According to DFT-PBEsol, Cd2Hg2S3Se (P3m1) has a formation energy of -0.39 eV per atom. According to PBE+U, the copper scandium aluminum oxide Cu2ScAlO4 (C2/m) has a computed Eg (direct) of 2.478 eV. At the MACE-MPA-0 (machine-learned potential) level, rock-salt TiC (+2% strain along [001], no Poisson relaxation) shows a strain energy of 7.076 meV atom⁻¹ and a uniaxial stress σ (positive in tension) of 10.73 GPa. At the HSEsol level, ordered Al1.5Ga0.5O3 (R3) shows a computed band gap of 6.64 eV. In the lab, Al1.5Ga0.5O3 (alloy, R-3c) shows a band gap of 7.88 eV (film, XPS energy-loss onset). At the PBE+U level, the cesium rubidium vanadium fluoride CsRbVF7 (Pmmn) shows an average volume per atom of 19.6 A^3/atom. According to DFT-PBEsol, TaNbAl6 (C2/m) (remark: doubtful: it includes the strain energy of another functional's geometry) has a formation energy of -0.37 eV per atom. According to PET-MAD-S 1.6 (machine-learned potential), the Ti-Nb-Al compound TiNbAl4 (Amm2) has a Hill shear modulus of 77.74 GPa and a VRH-averaged elastic modulus E of 190.1 GPa. According to rVV10, the tungsten platinum sulfide WPtS4 (P2/m) (1 GPa) has an average volume per atom of 19.3 A^3/atom. At the revPBE level, Ag3Bi (P-6m2) (remark: doubtful: it includes the strain energy of another functional's geometry) shows a relative total energy (Pm-3m phase taken as zero) of 86.28 meV atom⁻¹. According to DFT-PBE, ordered Sc0.8In0.2N (Immm) (biaxially strained by +1.6% in the (010) plane, cell otherwise fixed) has a computed Eg (direct) of 0.765 eV. According to PBE0@PBE, Hf3ZrO8 (Cmmm) (at 5 GPa) has a computed band gap of 6.17 eV. According to DFT-PBEsol, Hf3CoNi2P3 (Amm2) (remark: doubtful: it includes the strain energy of another functional's geometry) has a formation energy of -1.11 eV per atom. According to DFT (r2SCAN), HfSiN2O (P2_1) (using the GeSiN2O cell parameters) (remark: doubtful) has a conduction-band effective mass of 2.12 m_0. According to SevenNet-l3i5 (machine-learned potential), the lead zirconium titanium oxide Pb2ZrTiO6 (P4mm) has an average volume per atom of 14.4 A^3/atom. At the DFT (LDA) level, ordered Pt2Ge0.25Si0.75 (P2/m) shows a N(E) within ~0.4 eV of EF of 0.261 states/eV per atom. At the DFT-PBEsol level, the titanium vanadium carbide TiVC2 (P4/mmm) shows a stiffness matrix element C13 of 124.7 GPa, a stiffness matrix element C33 of 655.3 GPa, a stiffness matrix element C44 of 192.5 GPa, a VRH Poisson's ratio of 0.210, an isotropic aggregate VP of 10.28 km/s and a S-wave velocity of the polycrystalline material of 6.228 km/s. According to DFT-PBEsol, the magnesium manganese oxide MgMnO2 (R-3m) (remark: not the ground state) has a total magnetic moment per atom of 1.25 μ_B/atom. At the SevenNet-l3i5 (machine-learned potential) level, ordered Ge0.25Si0.75 (P-4m2) shows a stiffness matrix element C44 of 50.93 GPa, a VRH Poisson's ratio of 0.280, a hardness (Vickers, empirical estimate) of 6.674 GPa, an isotropic aggregate VP of 6.857 km/s, a S-wave velocity of the polycrystalline material of 3.792 km/s and a Debye characteristic temperature from elastic data of 454.6 K. At the DFT-PBEsol level, the titanium selenide TiSe (Pm-3m) shows a N(E) within ~0.4 eV of EF of 0.614 states/eV per atom. At the MACE-MPA-0 (machine-learned potential) level, the Fe-Co-Pd compound Fe4Co3Pd (Cmmm) shows a bulk modulus B of 193 GPa. According to DFT (LDA), Sn4AsF4Cl (Cm) (+3% biaxial strain in the (010) plane) has a computed Eg (direct) of 0.663 eV. At the DFT-PBEsol level, the cadmium mercury beryllium sulfide CdHgBe2S4 (P3m1) (remark: doubtful) shows an average ε∞ of 6.842. According to DFT-PBEsol, Nb2Zr4CN5 (P-3m1) has a N(E) within ~0.4 eV of EF of 0.276 states/eV per atom. At the PET-MAD-S 1.6 (machine-learned potential) level, rock-salt PbSe (Fm-3m) shows an average volume per atom of 29.6 A^3/atom. In experiments on PbSe (Fm-3m), the volume is 28.67 Å³/atom (298 K, diffraction).